Within r2SCAN+SOC, phosphorus at the carbon position (site 2 of 3) in Mo$_{6}$C$_{5}$ (C2/m) (1 out of 15) (remark: doubtful: it includes the strain energy of another functional's geometry) is found to have a substitution energy of 0.79 eV.

Within PBE, BiAsAl$_{2}$O$_{6}$ (Pm) is found to have an energy of mixing from BiAlO3 and AsAlO3 in the R3m structure of 11.60 meV/atom.

A neutral vacancy on the carbon sublattice (site 3 of 6) in HfSiC$_{2}$ (P3m1) (36-atom simulation cell, with respect to the elemental phases) was studied in revPBE (remark: doubtful: it includes the strain energy of another functional's geometry), where its defect formation energy equals 1.53 eV.

The (110) surface of orthorhombic tridymite (SiO2) (C2221) (4.3 Å film) was studied in HSE06@PBE, where its calculated smallest direct gap equals 7.345 eV. Experiment gives bulk SiO2 (P42/mnm) an optical gap of 8.75 eV (single crystal, 290 K, optical absorption threshold).